Calculated properties

Re3Ir (I4/mmm), ε_biax = +1% in the (001) plane by r2SCAN -> average volume per atom 14.7 Å³/atom
CoNi4Si10 (R-3m), -2% strain applied along the [0001] axis by MACE-MPA-0 (machine-learned potential) -> average volume per atom 13.2 Å³/atom
K3PBr6 (Fm-3m) by PBE -> average volume per atom 36.8 Å³/atom
V6GaSi (Pm-3), ε_biax = -1.5% in the (001) plane by PET-MAD-S 1.6 (machine-learned potential) -> average volume per atom 13.0 Å³/atom
PNbO4 (Cmmm) by LDA -> average volume per atom 9.3 Å³/atom
ZrNiSi2 (Pmn21) by PBE -> average volume per atom 14.5 Å³/atom
Pd4Ni3 (R-3m) by MACE-MPA-0 (machine-learned potential) -> average volume per atom 13.7 Å³/atom
RbPbI2Br (P4/mmm), at 1.5 GPa by PET-OMat-S (machine-learned potential) -> average volume per atom 45.1 Å³/atom
Sc2HfNbAg4 (Pmm2) by PBEsol -> average volume per atom 18.3 Å³/atom
LaScNiO4 (I4mm) by MACE-MPA-0 (machine-learned potential) -> average volume per atom 12.3 Å³/atom
Sn2ZrHfO6 (Pmm2) by MACE-MPA-0 (machine-learned potential) -> average volume per atom 15.0 Å³/atom
CsAgO (I4/mmm) by PET-OMAD-S+D3(BJ) (machine-learned potential) -> average volume per atom 24.5 Å³/atom; vs experiment: volume 26.96 Å³/atom (diffraction)
copper aluminum oxide (R-3m) by SevenNet-l3i5 (machine-learned potential) -> average volume per atom 9.8 Å³/atom; vs experiment: volume 10.04 Å³/atom (diffraction)
Al2PAs (R3m), -0.75% strain applied along the [11-20] axis by SevenNet-l3i5+D3(BJ) (machine-learned potential) -> average volume per atom 21.3 Å³/atom
zinc telluride (P6_3mc) by PBE -> average volume per atom 29.8 Å³/atom; vs experiment: ZnTe (F-43m): volume 28.08 Å³/atom (diffraction)
WSSe (R3m) by PBE+D3(BJ) -> average volume per atom 18.5 Å³/atom
HfTaSnS6 (P3m1), at 1 GPa by PBE+D3(BJ) -> average volume per atom 20.3 Å³/atom
HgCrO2 (Pnma) by PBE+U -> average volume per atom 14.4 Å³/atom
Mg2GeSiN4 (Pc), +0.75% strain applied along the [001] axis by SevenNet-l3i5 (machine-learned potential) -> average volume per atom 11.5 Å³/atom
PdPt3Te4 (Cm), ε_biax = -1% in the (010) plane by PBE+D3(BJ) -> average volume per atom 22.0 Å³/atom
alpha-titanium by GFN1-xTB (tight binding) -> average volume per atom 18.3 Å³/atom; vs experiment: volume 17.64 Å³/atom (diffraction)
NaAg4Br5 (C2/m), ε_biax = +0.8% in the (001) plane by MACE-MPA-0 (machine-learned potential) -> average volume per atom 25.7 Å³/atom
Bi2In2Se3Te3 (Cm) by PET-OMat-S+D3(BJ) (machine-learned potential) -> average volume per atom 29.8 Å³/atom
Mn6Cd2CN (P4/mmm) by PBE -> average volume per atom 13.0 Å³/atom
ScGa2AlN4 (P3m1) by PET-OMat-S (machine-learned potential) -> average volume per atom 12.2 Å³/atom
Au2Ga (I4/mmm) by r2SCAN -> average volume per atom 17.1 Å³/atom; vs experiment: Au2Ga (Cmc21): volume 16.81 Å³/atom (diffraction)
Cd3In (Pm-3m) by MACE-MPA-0 (machine-learned potential) -> average volume per atom 24.1 Å³/atom
Sn5MgO6 (P4mm), ε_biax = +1.5% in the (001) plane by PET-OMAD-S+D3(BJ) (machine-learned potential) -> average volume per atom 16.1 Å³/atom
BaSr2Zr3O9 (P-3m1) by PBEsol -> average volume per atom 14.3 Å³/atom
marcasite-type copper diselenide by PBEsol -> average volume per atom 18.9 Å³/atom; vs experiment: volume 19.43 Å³/atom (diffraction)
SrCo3Ni2Sn (P6_3/mmc) by PBE -> average volume per atom 15.2 Å³/atom
Pb4SnS4Te (R3m), +3% strain applied along the [010] axis by PBEsol -> average volume per atom 26.9 Å³/atom